Calculated properties

formula; symmetry; system; theory; remark; highest optical phonon frequency at Γ [cm^-1]; experimental value
BaZnOS; P63mc; -; r2SCAN+D3(BJ); without LO-TO splitting; 613; -
Mg4ZnO5; Immm; -; rigid-ion Morse (force field); without LO-TO splitting; 677; -
CaZr2Pt2; I4/mmm; -; PET-OMat-S (machine-learned potential); without LO-TO splitting; 220; -
HgTe; F-43m; -; PET-OMat-S (machine-learned potential); without LO-TO splitting; 102; HgTe (zinc blende, F-43m): highest zone-centre phonon = 116 cm⁻¹ (film, 1.5 K, resonant Raman scattering)
L12 TiPd3; Pm-3m; +2% biaxial strain parallel to (001), zero out-of-plane strain; SevenNet-l3i5 (machine-learned potential); without LO-TO splitting; 200; -
Co2FeSi; Fm-3m; -; LDA; without LO-TO splitting; 338; -
V5Pd; Cmmm; under an applied pressure of 3 GPa; MACE-MPA-0 (machine-learned potential); without LO-TO splitting; 256; -
La2PAs; R-3m; -; PBEsol; without LO-TO splitting; 231; -
bismuth selenobromide; P21/m; -; rVV10; without LO-TO splitting; 169; BiSeBr (Pnma): highest zone-centre phonon = 180 cm⁻¹ (film, Raman)
Mg2Sc6BO; Fm-3m; -; HSE06; without LO-TO splitting; 500; -
orthorhombic barium disilicide; -; +1.5% [001] uniaxial strain; r²SCAN; without LO-TO splitting; 505; BaSi2 (orthorhombic, Pnma): highest zone-centre phonon = 486 cm⁻¹ (film, Raman microscopy)
WAl2Cu; P4/mmm; -; SG4; without LO-TO splitting; 301; -
ZrAuGe2; P4/nmm; -; MACE-MPA-0 (machine-learned potential); without LO-TO splitting; 206; -
CsRbLiRhBr6; P3m1; -; r²SCAN; without LO-TO splitting; 286; -
TiTaMo2; Fm-3m; -; LDA; without LO-TO splitting; 274; -
potassium aluminate; P63/mmc; -; r²SCAN; without LO-TO splitting; 792; -
ThCr2Si2-type SrCo2Si2; -; -; PBEsol; without LO-TO splitting; 398; -
zinc orthotitanate; Imma; -; PBEsol; without LO-TO splitting; 672; Zn2TiO4 (alloy, Fd-3m): highest zone-centre phonon = 721 cm⁻¹ (295 K, polarized Raman)
In3Al4P3As4; R3m; -; PBEsol; without LO-TO splitting; 437; -
NiPt; R-3m; +0.75% isotropic strain within the (10-10) plane; CHGNet 0.3.0 (machine-learned potential); without LO-TO splitting; 201; -
Ba2TcH7; Cm; -; PBEsol; without LO-TO splitting; 1938; -
alpha-WSnO4; -; +1.5% isotropic strain within the (001) plane; HSE06; without LO-TO splitting; 999; unstrained WSnO4 (Pnna): highest zone-centre phonon = 778 cm⁻¹ (powder, micro-Raman spectroscopy)
Pb2Sn2Se2STe; Cm; -; HSE06; without LO-TO splitting; 176; -
Ag2ZnSnS2Te2; Fmm2; -; PET-OMAD-S (machine-learned potential); without LO-TO splitting; 285; -
InGa3P2As2; P3m1; under an applied pressure of 1 GPa; HSE06; without LO-TO splitting; 378; -
ecandrewsite (zinc metatitanate); -; +2.4% biaxial strain parallel to (0001), zero out-of-plane strain; r2SCAN+D3(BJ)-ATM; without LO-TO splitting; 669; -
Cd2Zn4S5Se; R3m; -; PET-MAD-S 1.6 (machine-learned potential); without LO-TO splitting; 346; -
MgSb2O6; C2/m; -; HSE06; without LO-TO splitting; 820; -
CsI2; C2/m; -; HSE06; without LO-TO splitting; 170; -
zinc blende magnesium selenide; F-43m; +1.5% isotropic strain within the (111) plane; PET-MAD-S 1.6 (machine-learned potential); without LO-TO splitting; 269; -
TiMo4Al3; I4/mmm; constrained to the TiCu4Al3 lattice; PBEsol; without LO-TO splitting; 435; -
InGaSTe; Pm; -2% isotropic strain within the (001) plane; PBEsol; without LO-TO splitting; 315; -